DFT results

Experimentally, unstrained GeTe (distorted rock salt, R3m) has a band gap of 0.6 eV. Within PBE0@PBE, α-germanium telluride (biaxial ε_∥ = -0.75%, (0001) plane) is found to have a calculated band-gap energy of 1.2 eV.
Experiment gives AgGaO2 (R-3m) an optical gap of 2.4 eV (powder, optical onset). Within GW (G0W0@PBE), 2H-silver gallium oxide is found to have a calculated band-gap energy of 1.9 eV.
Within AM05, tetragonal Ca1 Cu2 Si2 [I4/mmm] is found to have a calculated band-gap energy of 0.0 eV.
In2AlAs3 [I-4m2] was studied in PBE0, where its calculated band-gap energy equals 1.7 eV.